Task: estimate the DFT-LDA result for trigonal GaAlAsSb in P3m1 (+1.6% (0001) biaxial strain, out-of-plane dimension fixed).
Answer: lowest zone-center optical phonon frequency (negative if imaginary) 52.65 1/cm

Q: What does r2SCAN meta-GGA give for HgZnS2 in Cm (+1.5% uniaxial strain along [010])?
A: The effective mass of electrons is 0.11 m₀.

Task: estimate the DFT-LDA result for hexagonal indium(II) selenide in P63mc.
Answer: DOS within ~0.2 eV of EF 0.401 states/eV per atom

Q: What does WC give for a sheet of VSnSe4?
A: The total magnetic moment per atom is 0.13 Bohr magnetons per atom.

Task: estimate the PET-OMat-S (machine-learned potential) result for orthorhombic titanium molybdenum nitride TiMoN in F222.
Answer: E − E(Imma ordering) 0.299 meV per atom

Q: What does rSCAN give for hexagonal scandium monophosphide in P63/mmc (remark: doubtful: it includes the strain energy of another functional's geometry)?
A: The ΔHf is -1.64 eV atom⁻¹.
As measured, ScP (Fm-3m) has a formation enthalpy of -343 kJ/mol (298 K, Knudsen effusion at 1767-2209 K).

Task: estimate the GGA-PBE result for monoclinic calcium cadmium oxide Ca5CdO6 in Cm (uniaxial [100] strain of +0.75%).
Answer: calculated energy gap 2.45 eV

Q: What does GGA-PBE give for hexagonal TaW4CN4 in P-6m2 (+3% (0001) biaxial strain, out-of-plane dimension fixed)?
A: The elastic strain energy is 45.04 meV per atom and the average of the two in-plane principal stresses (tension taken as positive) is 21.42 GPa.

Q: What does HSE06@PBE give for rhombohedral RbAuC2N2 in R-3 (+1.6% (0001) biaxial strain, out-of-plane dimension fixed)?
A: The calculated energy gap is 4.36 eV.

Task: estimate the MACE-MPA-0 (machine-learned potential) result for tetragonal intermetallic IrAgNiAl9 in P4mm.
Answer: volume 14.8 Å3/atom

Q: What does SevenNet-0 (machine-learned potential) give for WMoO6 in Pc (+1.2% shear strain between [001] and [010])?
A: The elastic strain energy is 0.171 meV per atom and the shear stress σs is 0.361 GPa.

Q: What does HSE06@PBE give for rhombohedral SnIn2GeO6 in R3?
A: The calculated min. direct gap is 2.555 eV.

Task: estimate the GGA-PBEsol result for monoclinic platinum nickel silicide PtNi3Si4 in Pm ((001) plane strained biaxially by +1%).
Answer: volume 12.8 Å3/atom

Q: What does GGA-PBEsol give for an atomically thin sheet of Bi2InSbSe6 (remark: doubtful)?
A: The EA is 5.06 eV.

Task: estimate the PET-MAD-S 1.6 (machine-learned potential) result for cubic sodium tetrathioantimonate in I-43m (at a pressure of 2 GPa).
Answer: volume 21.4 Å3/atom
As measured, Na3SbS4 (P-421c) at ambient pressure has a volume of 23.39 Å³/atom (diffraction).

Q: What does AM05 give for trigonal intermetallic PtNiCo3 in P3m1 (same cell size and shape as PtNiAl3)?
A: The spin polarisation of the electronic states near the Fermi level is -81.86 % and the maximum local spin moment is 1.915 μB.